Task: estimate the HSE06 result for cubic perovskite magnesium metastannate.
Answer: computed minimum direct band gap 3.67 eV

Task: estimate the HSE06 result for CuZn₃InS₅ (P1).
Answer: computed minimum direct band gap 2.18 eV

Task: estimate the HSE06 result for NH₄HCO₂ (Pc).
Answer: computed minimum direct band gap 6.46 eV

Task: estimate the HSE06 result for AgMg₂AlSe₄ (I-42m).
Answer: computed minimum direct band gap 2.91 eV and computed fundamental gap including spin–orbit effects 2.84 eV

Task: estimate the HSE06 result for γ-dicalcium germanate.
Answer: computed minimum direct band gap 5.56 eV

Task: estimate the HSE06 result for SrBi6V4O20 (P-1).
Answer: computed minimum direct band gap 4.28 eV, density 6.51 g/cm^3 and energy relative to competing phases -16 meV atom⁻¹

Q: What does HSE06 give for AlSiTe (R-3m)?
A: The computed minimum direct band gap is 1.98 eV.

Task: estimate the r2SCAN result for Sr₂EuTaO₆ (R-3).
Answer: computed minimum direct band gap 0.84 eV

Task: estimate the r²SCAN+U result for MgV3O7 (Pnma).
Answer: computed minimum direct band gap 2.23 eV

Q: What does r²SCAN+U give for SrCo2V2O8 (I41cd)?
A: The computed minimum direct band gap is 2.82 eV.

Q: What does HSE06 give for Na2S4O6·2H2O (C2)?
A: The computed minimum direct band gap is 4.94 eV.

Task: estimate the HSE06+D3 result for ZrSnO₃ (R-3).
Answer: computed minimum direct band gap 3.70 eV, density 5.16 g/cm^3 and energy relative to competing phases 187 meV atom⁻¹

Task: estimate the HSE06 result for Li₂PdCl₄ (Cmce).
Answer: computed minimum direct band gap 2.69 eV and computed fundamental gap including spin–orbit effects 2.64 eV

Q: What does HSE06+D3 give for Cd3Zn2TeSe4 (P1)?
A: The computed minimum direct band gap is 1.81 eV, the computed fundamental gap including spin–orbit effects is 1.65 eV, the density is 5.75 g/cm^3 and the energy relative to competing phases is 18 meV atom⁻¹.

Q: What does HSE06 give for AgMgF3 (R-3c)?
A: The computed minimum direct band gap is 4.70 eV.

Measurements on ZrSeS (alloy, P-3m1) find a band gap of 1.32 eV (optical absorption).
Q: What does HSE06 give for ZrSeS (P2₁/m)?
A: The computed minimum direct band gap is 1.50 eV and the computed fundamental gap including spin–orbit effects is 1.18 eV.